crystal, symmetry, case, method, remark, result, lab value
InAlNSb, R3m, -, DFT (PBE), -, average volume per atom 22.3 A^3/atom, -
Ru2GeSi, P21, (001)-plane biaxial strain: -3%, DFT (PBE), -, calculated energy band gap 0.00 eV, "unstrained RuSi0.5Ge0.5 (alloy, P213): band gap = 0.2 eV (electrical transport)"
AuYSe2, P3m1, -, SevenNet-0 (machine-learned potential), doubtful: it relaxed to a cell whose proportions differ from the given one's by over 8%, average volume per atom 30.5 A^3/atom, -
rock-salt LaAs, Fm-3m, +1.5% biaxial strain in the (001) plane, SevenNet-l3i5 (machine-learned potential), -, lowest ω_opt(Γ) (< 0 if imaginary) 81.71 cm^-1, -
Hf2Ti3Mo3N8, Pm, -, DFT (PBE), -, lattice constant a 6.087 Å; b-axis length 3.048 Å; c 9.047 Å; mass per unit volume 8.909 g/cm³; average distance from each atom to its closest neighbor 2.112 Å; angle between the a and c axes of the conventional cell 90.19 deg, -
Ru2IrNi, P3m1, -, PET-OMat-S (machine-learned potential), -, E_f 0.03 eV/atom, -
GaAlN2, P3m1, "ε = -2.25% along [0001], all other strain components zero", DFT (PBE), -, "total energy per atom referenced to zero strain 6.675 meV/atom; σ (uniaxial, tension positive) -8.407 GPa", -
In8Te3Se2S3, P4mm, -, DFT (PBE), -, DOS within ~0.4 eV of EF 0.453 states/eV per atom, -